crystal  space group  system  method  remark  result  experiment
PtSe2  -  sheet, -1.5% biaxial strain in its plane  PBEsol  -  EA 4.31 eV  -
Ge1 S1 Se1  -  2D sheet, isotropic in-plane strain of -2%  PBE+D3(BJ)  doubtful  work function Φ 5.61 eV  -
B6 N5 P1  Cm, monoclinic  (001) biaxial strain, ε$_{∥}$ = +1.6%, ε$_{⊥}$ = 0  rev-vdW-DF2  doubtful  mean density of states in a window of roughly ±0.4 eV centred on E$_{F}$ 0.082 states/eV per atom; energy difference ΔE with respect to the unstrained lattice 8.417 meV/atom  -
Si7C  P-43m  -  GFN1-xTB (tight binding)  -  mean density of states in a window of roughly ±0.2 eV centred on E$_{F}$ 0.144 states/eV per atom  -
AlN  Fm-3m  -  LAK  without LO-TO splitting  top zone-centre optical mode 484 cm⁻¹  AlN (F-43m): highest zone-centre phonon 646 cm⁻¹ (film, infrared spectroscopic ellipsometry)
Ag1 Li1 Nb1 O6 Sb1  R3, rhombohedral  -  PBE  doubtful  directionally averaged hole effective mass (harmonic mean) 2.285 m_e  -
N4 Si1 Zr2  Pm, monoclinic  -  PET-OMAD-S (machine-learned potential)  -  lowest q = 0 optical phonon frequency ν$_{opt}$ (minus sign if imaginary) -113.6 cm⁻¹  -
calcite-type SrCO$_{3}$  R$\bar{3}$c, rhombohedral  -  PBEsol  without LO-TO splitting  top zone-centre optical mode 1426 cm⁻¹  SrCO3 (Pnma): highest zone-centre phonon 1546 cm⁻¹ (298 K, Raman spectroscopy)